First-principles data

[r²SCAN+rVV10] Pb2GeSiO6 (P-31c): magnetic moment = 0.00 μ_B/atom
[HSE06+D3] IrSeI (F-43m): volume per atom = 25.4 Å³/atom
[r²SCAN+rVV10] BaBeSi (P63/mmc): volume per atom = 24.1 Å³/atom
[VASP (PBE, rigid bands)] Cl/Si2Ge1/H (strain ε = −1.5%, hole concentration p = 8×10¹² cm⁻²): Stark-induced change in the band gap = -93 meV
[r2SCAN meta-GGA] K2PtS2 (Immm): volume per atom = 24.2 Å³/atom; vs experimental value: volume 23.82 Å³/atom (diffraction)
[r2SCAN meta-GGA] SmCdSn (P63/mmc): volume per atom = 26.4 Å³/atom
[r2SCAN meta-GGA] NaBi3O4Br2 (Amm2): calculated density = 7.38 g/cm³, decomposition energy ΔE_d (compound minus competing phases) = -28 meV atom⁻¹, E_coh per atom = 3.62 eV per atom
[r²SCAN+rVV10] Gd2CI2 (P-3m1) (remark: the magnetic order is undecided): maximum local magnetic moment = 6.98 μB, J_s = 0.00 T, energy of the lowest non-ferromagnetic order relative to the ferromagnetic state = -1 meV per magnetic atom
[VASP (PBEsol with hybrid band edges)] SnS with 10% SnSe, doped with 10^18.5 cm⁻³ Na, grown at 300 °C with anion share 0.85 (remark: an upper limit): log₁₀ of the concentration of compensating charges in cm⁻³ = 12
[r2SCAN meta-GGA] LaZrSi (P4/nmm): volume per atom = 25.3 Å³/atom
[r2SCAN meta-GGA] beta-ErH2 (Fm-3m): average surface energy of the equilibrium crystal shape = 0.90 J/m², surface area fraction of the dominant form on the equilibrium crystal shape = 100 %, flatness of the Wulff construction = 1, crystal elongation from the Wulff construction = 1, equilibrium morphology sphericity = 0.85, energy of formation of a 5 nm nanocrystal = -0.719 eV per atom
[r2SCAN meta-GGA] KSrYF6 (P-6): volume per atom = 13.9 Å³/atom
[r2SCAN meta-GGA] RaAl2Ge2 (P-3m1), (10-11) surface: surface energy σ = 0.44 J/m²
[RPBE] VNiB (Cmcm), (010) surface: ΔE_C (RPBE) = 1.34 eV, ΔE_O (RPBE) = -0.60 eV, difference in energy of adsorption (C minus O) at the GGA-RPBE level = 1.95 eV
[r2SCAN meta-GGA] Sb3O4Cl (P2/c): self-trapping energy of the hole polaron = 0.47 eV, separation between the STH level and the top of the valence band = 1.31 eV
[r2SCAN meta-GGA] BaPdH (Cmcm), (111) surface: surface energy σ = 0.35 J/m²
[r2SCAN meta-GGA] BaNi4Ge (Cmmm), (110) facet, NM calculation: surface energy σ = 1.11 J/m²
[r²SCAN+rVV10] BaCuAu (P63/mmc): magnetic moment = 0.00 μ_B/atom
[r2SCAN meta-GGA] Hf(SeO3)2 (Pa-3): enthalpy of formation = -1.80 eV per atom
[r²SCAN+rVV10] Ra3BiBO3 (P-421m): calculated density = 7.38 g/cm³, decomposition energy ΔE_d (compound minus competing phases) = -17 meV atom⁻¹, E_coh per atom = 5.17 eV per atom
[our DFT code (PBE)] Pt/Ag(111) at 100 °C and 100 Pa: lowest energy of exchange with the subsurface layer = -0.04 eV, O + H activation energy E_a = 1.75 eV, forward activation energy of the OH + H step = 0.98 eV, log10 of the surface cleaning time in seconds = 10.5
[r2SCAN meta-GGA] Li2BeSiTe4 (I-4): volume per atom = 27.6 Å³/atom
[B3LYP-D3(BJ) saddle energies with OrbMol vibrations in Eyring rates] HF with O=C(O)C(Cl)Cl as an additive (temperature 235 °C, pressure 15000 Pa) (remark: the pressure is the additive's, beside 1,000 Pa of HF): additive's share of the nitride etching rate = 0.98, log10 etch rate (nitride, nm/min) = -1.22, log10 of the selectivity ratio in favor of nitride = 4.78
[optB86b-vdW] AsF5 (P63/mmc): computed min. direct gap = 4.82 eV